DFT results

Formula  Symmetry  observed  Theory  Result
CePt2B  P6222  -  r2SCAN  resistivity times mean free path along worst axis 45.5 ×10⁻¹⁶ Ω m²; spin polarisation of current -24 %
LuPu2O6  Immm  -  r2SCAN+U  interband ε2 (3 eV) 3.0; interband ε2 (5 eV) 4.4
MgZnSn  P6₃mc  -  r2SCAN  permittivity at 633 nm (ε1) 33; permittivity at 633 nm (ε2) 63
W₄BeB₃  Pmm2  -  r2SCAN  states at the Fermi level 0.36 per eV per atom
Pb₃O₂(OH)Cl  Pmc2₁  -  r2SCAN+rVV10  electron mass (along c) 0.45 m_e; electron mass (along a) 0.54 m_e; electron mass (along b) 0.68 m_e
LaRhBi  Pnma  -  r2SCAN  permittivity at 633 nm (ε1) 8.2; permittivity at 633 nm (ε2) 13
TlSb₃S₅  P2₁/c  -  r2SCAN+rVV10  electrons per atom (filled shells, Tl 6s) 1.9; band centre from the valence band top (filled shells, Tl 6s) -3.92 eV; electrons per atom (filled shells, Tl 6p) 1.0; electrons per atom (filled shells, Sb 5s) 1.8; band centre from the valence band top (filled shells, Sb 5s) -8.14 eV; electrons per atom (filled shells, Sb 5p) 2.4
CuSbS₂  P1̄  CuSbS2 (Pnma): smallest direct gap = 1.45 eV (powder, diffuse reflectance); CuSbS2 (phase not stated): band gap = 1.55 eV (300 K, indirect, optical absorption)  r2SCAN+rVV10  theoretical least direct gap 0.82 eV; theoretical band gap with spin-orbit coupling 0.67 eV